| Compound | Symmetry | Case | Theory | Result | experiment |
|---|---|---|---|---|---|
| germanium(IV) selenide | I4̄2d | +3% biaxial strain in the (110) plane, other dimensions held | DFT-PBEsol | ε(0) 11 | - |
| InScRbCsO₄ | P2/m | on the lattice of CsRbTlInO4 | DFT-HSE06 | computed energy band gap 3.7 eV | - |
| W₂InCuO₈ | C2/c | - | DFT-HSE06 | cell parameter a 9.699 Å; cell parameter along the b axis 11.80 Å; cell parameter along the c axis 4.966 Å; crystallographic density D_x 7.880 g/cm³; avg. NN distance r_NN 1.875 Å; interaxial angle β in the conventional cell 91.12 deg | a = 9.658, b = 11.65, c = 4.986 Å (X-ray diffraction, on the paper's own axes) |
| WRuIr2 | I4/mmm | - | MACE-MPA-0 (machine-learned potential) | ΔH_f -0.2 eV atom⁻¹ | - |